First-principles data

crystal	symmetry	case	theory	volume [Å³ per atom]	measured
GaSF	P3m1, trigonal	at 1 GPa	rVV10	19.2	-
SmBi2O4Cl	P4/mmm, tetragonal	-	PBEsol	16.7	volume 16.90 Å³/atom (diffraction)
Sc3TlO	Pm-3m	-	LAK	18.2	-
Pb3SnSe3Te	Amm2, orthorhombic	-	GFN1-xTB (tight binding)	25.9	-
HgPbTe2	P63mc, hexagonal	-	PBEsol	39.8	-
YbCl2	Pnnm, orthorhombic	-	HSE06	27.6	YbCl2 (Pbca): volume 25.61 Å³/atom (diffraction)
Zr3TaSe8	R-3m	-	rVV10	25.7	-
Sr2PtCu	P63/mmc, hexagonal	+1.5% biaxial strain in the (0001) plane	r²SCAN	32.9	-